Crystal	Space group	lab value	Method	Remark	Result
Ba2Mg2Zn2B3As4N3	P321	-	DFT-HSE06	-	calculated direct gap E_g^dir 1.53 eV; calculated electronic band gap E_g with SOC included 1.42 eV
Pb2Ti4O9F2	C2/m	-	DFT-HSE06	-	calculated direct gap E_g^dir 4.08 eV
Zr2O3Te	Pcca	-	DFT-HSE06	-	calculated direct gap E_g^dir 1.74 eV
RbK2VSe3S	Pnma	-	r2SCAN+rVV10	-	calculated direct gap E_g^dir 1.55 eV
SnSe2	Fdd2	SnSe2 (P-3m1): smallest direct gap 1.62 eV (optical measurement)	DFT-HSE06	-	calculated direct gap E_g^dir 2.40 eV
In2TiO5	Pnma	-	DFT-HSE06	-	calculated direct gap E_g^dir 3.36 eV
RbTcO4	Pbcn	-	DFT-HSE06	-	calculated direct gap E_g^dir 4.92 eV
CdP2O6N2H6	P-3	-	DFT-HSE06	-	calculated direct gap E_g^dir 6.47 eV
Y3CuSiS7	P63	density 4.069 g/cm³ (hexagonal, X-ray density)	DFT-HSE06	-	calculated direct gap E_g^dir 2.94 eV; mass per unit volume 4.04 g/cm³; signed distance to the hull of all other phases (positive above) -16 meV atom⁻¹
BaSnO2	P21/c	-	DFT-HSE06	-	calculated direct gap E_g^dir 2.22 eV
CsVS3	Immm	-	DFT-HSE06	-	calculated direct gap E_g^dir 1.48 eV
cubic BaSnO3	-	smallest direct gap 3.5 eV (single crystal, onset of direct absorption, approximate, ellipsometry)	DFT-PBEsol	-	calculated direct gap E_g^dir 1.34 eV
CaGe38TcTe8Se32	P1	-	DFT-HSE06	-	calculated direct gap E_g^dir 1.18 eV
Zn3CrN4	Pmn21	-	DFT-HSE06	-	calculated direct gap E_g^dir 2.67 eV; mass per unit volume 5.56 g/cm³; signed distance to the hull of all other phases (positive above) 182 meV atom⁻¹
Nd2ThO4Te	P4/mmm	-	DFT-HSE06	4f levels left out	calculated direct gap E_g^dir 2.92 eV; calculated electronic band gap E_g with SOC included 2.22 eV
InGaN2	I-42d	In0.5Ga0.5N (alloy, wurtzite, P63mc): band gap 1.75 eV (film, 295 K, optical absorption)	DFT-HSE06	-	calculated direct gap E_g^dir 1.50 eV
K10Na8Ge16O	P1	-	DFT-HSE06	-	calculated direct gap E_g^dir 1.36 eV; mass per unit volume 2.71 g/cm³; signed distance to the hull of all other phases (positive above) 31 meV atom⁻¹
Mg11As4Se5	R-3m	-	DFT-HSE06	-	calculated direct gap E_g^dir 2.15 eV; calculated electronic band gap E_g with SOC included 1.60 eV
NiPtO3	R-3	-	r2SCAN+U	-	calculated direct gap E_g^dir 2.36 eV; calculated electronic band gap E_g with SOC included 2.25 eV
SmPaO4	I41/amd	-	DFT-HSE06	4f levels left out	calculated direct gap E_g^dir 4.64 eV
Ca4Ag4BAs3S12	R3	-	DFT-HSE06	-	calculated direct gap E_g^dir 3.61 eV
Na4Mg2Sn6B9N9Se16	P-6m2	-	DFT-HSE06	-	calculated direct gap E_g^dir 1.29 eV
K3GaSiO5	Pna21	-	DFT-HSE06	-	calculated direct gap E_g^dir 5.09 eV; calculated electronic band gap E_g with SOC included 5.09 eV
Li6MgTe4	P42/nmc	-	DFT-HSE06	-	calculated direct gap E_g^dir 3.33 eV